[rSCAN] CsCl-type GaRh: formation enthalpy = -0.73 eV/atom [measured: formation enthalpy = -146.4 kJ/mol, or -0.7587 eV/atom (powder, high-temperature direct synthesis calorimetry)]
[r2SCAN+rVV10] S3SeTaW [P3m1]: crystallographic density D_x = 7.720 g/cm^3, mean nearest-neighbour distance = 2.461 Å, unit-cell edge length a = 3.323 Å, cell length c = 12.14 Å, ⟨d⟩ from the W site to its 6 NNs = 2.487 Å
[DFT-HSE06] NaPSe2 [R3m] (remark: doubtful: it includes the strain energy of another functional's geometry): formation enthalpy = -0.33 eV/atom
[r2SCAN+D3(BJ)] BiSeCl [P63mc]: formation enthalpy = -0.79 eV/atom
[DFT-HSE06] Lu4O4S3 [Amm2]: calculated bandgap energy = 2.89 eV
[SevenNet-l3i5 (machine-learned potential)] CoGe2HfSi2 [R3m]: frequency of the lowest Γ-point optical mode (negative values denote imaginary frequencies) = 92.31 1/cm
[DFT-HSE06] ordered In0.5Ga0.25Al0.25Sb0.75As0.25 [P1], under biaxial strain of -2% in the (001) plane: average volume per atom = 29.6 Å³ per atom
[DFT-PBEsol] ordered TaW0.5Mo1.5 [P4/mmm] (remark: without LO-TO splitting): highest phonon wavenumber at q = 0 (without LO–TO splitting) = 255 1/cm
[rigid-ion Morse (force field)] BaO2Zn [Cmcm], under biaxial strain of -0.5% in the (001) plane: total energy per atom referenced to zero strain = 0.495 meV atom⁻¹, avg. in-plane stress (+ = tension) = -1.042 GPa
[DFT-HSE06] Mg3ScY2 [P4/mmm]: average DOS within approximately ±0.2 eV of the Fermi level = 0.901 states/eV per atom, G_VRH = 29.47 GPa, modulus of elasticity (Hill average) = 72.96 GPa, elastic stiffness c11 = 64.04 GPa, elastic stiffness c12 = 36.01 GPa, elastic stiffness c13 = 38.53 GPa
[DFT (LDA)] B2 HfNi [Pm-3m]: average volume per atom = 15.0 Å³ per atom
[DFT-PBEsol] As3CuPb2 [Cc], under biaxial strain of +3% in the (010) plane: calculated bandgap energy = 0.00 eV
[DFT-r2SCAN] ordered MgSe0.25Te0.75 [R3m], under biaxial strain of -1.6% in the (0001) plane: strain component in the direction normal to (0001) = 1.227 %
[TM] vacancy-ordered double perovskite Cl6Rb2W: average volume per atom = 26.1 Å³ per atom [measured: volume = 27.42 Å³/atom (293 K, diffraction)]
[DFT-PBEsol] Ca4TeSeF4 [Cmmm] (remark: doubtful: it relaxed to a cell whose proportions differ from the given one's by over 8%): calculated bandgap energy = 2.11 eV
[DFT-HSE06] F8SiSr2 [C2/m]: frequency of the lowest Γ-point optical mode (negative values denote imaginary frequencies) = 81.75 1/cm
[DFT-HSE06] Ga5Pd [P-62m]: average volume per atom = 17.0 Å³ per atom [measured: Ga5Pd (I4/mcm): volume = 17.33 Å³/atom (diffraction)]
[rVV10] β-As2Te3, -3% axial strain in the [0001] direction: average volume per atom = 29.1 Å³ per atom [measured: unstrained As2Te3 (C2/m): volume = 28.45 Å³/atom (diffraction)]
[DFT-PBEsol] AuCu2Hf3 [P4/mmm]: average volume per atom = 17.2 Å³ per atom
[MACE-MPA-0 (machine-learned potential)] ordered Cd0.75Zn0.25S [I-42m] (remark: without LO-TO splitting): highest phonon wavenumber at q = 0 (without LO–TO splitting) = 279 1/cm
[DFT-PBEsol] Al2OSe3Tl2 [P3m1]: frequency of the lowest Γ-point optical mode (negative values denote imaginary frequencies) = -98.10 1/cm
[DFT-r2SCAN] Hf4InRh [P4/mmm]: ρλ product along [001] = 45.13 10⁻¹⁶ Ω m²
[DFT-PBEsol] BaO6SiTe [P-6c2]: frequency of the lowest Γ-point optical mode (negative values denote imaginary frequencies) = 59.69 1/cm, mean clamped-ion dielectric constant = 3.479, directionally averaged long-wavelength refractive index = 1.865, signed birefringence (n_ε − n_ω) = -0.120
[MACE-MPA-0+D3(BJ) (machine-learned potential)] ordered In0.5Ga0.5Se0.5Te0.5 [P3m1], under biaxial strain of -1.5% in the (0001) plane (remark: without LO-TO splitting): highest phonon wavenumber at q = 0 (without LO–TO splitting) = 249 1/cm
[DFT (LDA)] AsCaH [Pnma]: hole conductivity effective mass (directional harmonic mean) = 0.245 m_e, G_VRH = 27.55 GPa, modulus of elasticity (Hill average) = 68.96 GPa, ν_H = 0.252, speed of sound (longitudinal, polycrystalline) = 4.793 km/s
[SCAN] C5Ti4 [I4/m]: calculated bandgap energy = 0.00 eV
[WC] rock-salt BaTe, under biaxial strain of +0.75% in the (001) plane: total energy per atom referenced to zero strain = 1.120 meV atom⁻¹, avg. in-plane stress (+ = tension) = 0.566 GPa
[B1WC] CaMg3Te4 [Pm-3m] (remark: doubtful: it includes the strain energy of another functional's geometry): mixing energy relative to CaTe and MgTe in the Fm-3m structure = 42.00 meV atom⁻¹
[DFT-PBEsol] Ni2AgSn [Cmcm]: average DOS within approximately ±0.2 eV of the Fermi level = 0.552 states/eV per atom, G_VRH = 37.92 GPa, modulus of elasticity (Hill average) = 105.0 GPa, ν_H = 0.385, speed of sound (longitudinal, polycrystalline) = 4.492 km/s, polycrystalline transverse sound velocity = 1.942 km/s
[DFT-PBEsol] Bi2O3 [P-421c]: ε_s = 35.7 [measured: Bi2O3 (P21/c): static permittivity = 18.2 (298 K, at 2 MHz)]
[DFT-r2SCAN] NiV2 [Fmmm] (remark: doubtful): unit-cell edge length a = 3.238 Å
[PBEsol+D3(BJ)] MgSbSe2I [C2/m]: electron band mass = 0.30 m_e